Compound, Space group, Case, Theory, Remark, Result, observed
NpCuPO, "P4/nmm, tetragonal", +2.4% [001] uniaxial strain, SCAN+rVV10, -, density of states within about 0.2 eV of the Fermi level 1.339 states/eV per atom; spin polarisation near the Fermi level 94.99 %; largest spin moment on one atom 3.369 μB, -
RbAgHgS2, "I-4m2, tetragonal", -, PET-OMAD-S (machine-learned potential), -, volume 24.2 Å³ per atom, -
UCuAs2, P4/nmm, +0.5% biaxial strain in the (001) plane, r2SCAN meta-GGA, -, net magnetic moment 0.61 μB per atom, "unstrained UCuAs2 (P4/nmm): saturation moment per atom 0.3175 μB (single crystal, magnetisation)"
CaAsO3, "R-3, rhombohedral", -, HSE06 hybrid DFT, -, calculated band gap 2.23 eV, -
PdCoNi4, "Pmmm, orthorhombic", -, WC, -, density of states within about 0.2 eV of the Fermi level 1.280 states/eV per atom; spin polarisation near the Fermi level -75.68 %; largest spin moment on one atom 1.871 μB, -
CrRhPtPd, "P4mm, tetragonal", (100) plane strained biaxially by +3%, vdW-DF-cx, -, calculated band gap 0.00 eV, -
sulphur trioxide (SO3), "P2_1/c, monoclinic", (001) plane strained biaxially by +1%, rev-vdW-DF2, -, onset of strong absorption (10 per μm) 5.984 eV; reflectance at 589 nm 7.844 %; refractive index at 589 nm 1.778; extinction coefficient at 589 nm 0.000; refractive index at 193 nm 2.459; extinction coefficient at 193 nm 0.299, -
TaRu2In, "Fm-3m, cubic", +4.5% [110]/[001] shear strain, OFR2, "doubtful: the average over energy may be far from the value at the Fermi level itself, and can even change the other way", density of states within about 0.2 eV of the Fermi level 0.131 states/eV per atom, -
Sc3CuO, "Cmcm, orthorhombic", -, r2SCAN meta-GGA, -, formation energy -1.44 eV per atom, -
Sc2CoAs, Amm2, -2.4% biaxial strain in the (010) plane, HSE06 hybrid DFT, -, "density of states within about 0.2 eV of the Fermi level 0.169 states/eV per atom; mean Fermi velocity 2.173 10⁵ m/s; energy relative to the unstrained cell 15.74 meV/atom; mean in-plane stress, positive in tension -5.940 GPa", -
tetragonal tungsten bronze K2LaNb5O15, "P4/mbm, tetragonal", (001) plane strained biaxially by -1.2%, AM05, -, mean electron effective mass 0.69 electron masses, -
SnCdS2, "R-3m, rhombohedral", at 1.5 GPa, r2SCAN meta-GGA, -, volume 22.1 Å³ per atom, -
AuCuSb, "P2_13, cubic", -, HSE06 hybrid DFT, -, calculated band gap 0.00 eV, -
Mg2Ni2Si3, C2/m, -, MACE-MPA-0 (machine-learned potential), -, lowest optical phonon at the zone centre (negative if imaginary) 127.7 cm⁻¹, -
Zr3RuZn2, "I4/mmm, tetragonal", "67% unlike-species pairs, I4/mmm ordering", r²SCAN+SOC, doubtful: it includes the strain energy of another functional's geometry, formation energy -0.39 eV per atom, -
dichromium boride (Cr2B), "Fddd, orthorhombic", -, r2SCAN meta-GGA, -, longest distance from B to its first shell of neighbours 2.187 Å, -